Simulation summary

* Sr2YSbO6 [P2_1/c], (010) surface plane, 5.9 Å thin film: rev-vdW-DF2 (remark: doubtful: it includes the strain energy of another functional's geometry) surface formation energy 1.4 J/m²
* LaRhGe [P6_3/mmc], (11-20) surface plane, 4.2 Å thin film: HSEsol calculated electronic band gap 0.0 eV
* In7GaSe5S3 [Pm], atomically thin sheet, 2-layer slab: HSE06+D3(BJ) electron effective mass m* 0.19 m_e
* PbBi2S4 [R-3m]: HISS+SOC calculated Eg (direct) 0.850 eV, direction-averaged hole mass mh (harmonic mean) 0.546 m_e
* AlB2P2As [C2], substitutional Se impurity at the P site (Se_{P}) (next to 2 Al and 2 B), on 1 of 12 sublattice sites: r2SCAN+rVV10 total magnetic moment per cell 1 μ_B, highest spin moment of any atom 0.281 μ_B
* In5P2As3 [C2], substitutional N impurity at the P site (N_{P}), on 1 of 6 sublattice sites: BLYP+D3(BJ) (remark: doubtful: it includes the strain energy of another functional's geometry) substitution energy 0.7 eV
* Pt3In [C2/m], neutral interstitial H atom (H_{i}), 32-atom supercell: r2SCAN-L N(E) within ~0.4 eV of EF 0.571 states/eV per atom
* SrPt4Ge2 [P4_2/mnm]: r²SCAN lattice constant a 7.921 Å, lattice constant c 3.964 Å
* perovskite YGaO3 [Pnma], Cd substituting for Ga, 1 in 8: r²SCAN total magnetic moment per cell 1 μ_B, highest spin moment of any atom 0.199 μ_B
* Fe13Si3 [Pm-3m], substitutional Os impurity at the Fe site (Os_{Fe}) (site 3 of 4), on 1 of 26 sublattice sites: SOGGA11 N(E) within ~0.4 eV of EF 1.064 states/eV per atom, spin polarization around the Fermi energy 27.20 %, total magnetic moment per cell 39.7 μ_B, highest spin moment of any atom 2.370 μ_B
* La2Te5 [P2_1/m], substitutional Se impurity at the Te site (Se_{Te}) (site 5 of 5), on 1 of 20 sublattice sites: r2SCAN+D3(BJ) N(E) within ~0.4 eV of EF 0.226 states/eV per atom
* rock-salt gallium nitride [Fm-3m], (110) surface plane, 10.5 Å thin film: HSE12 calculated electronic band gap 1.2 eV [experiment: bulk GaN (wurtzite, P63mc): band gap 3.4 eV (optical)]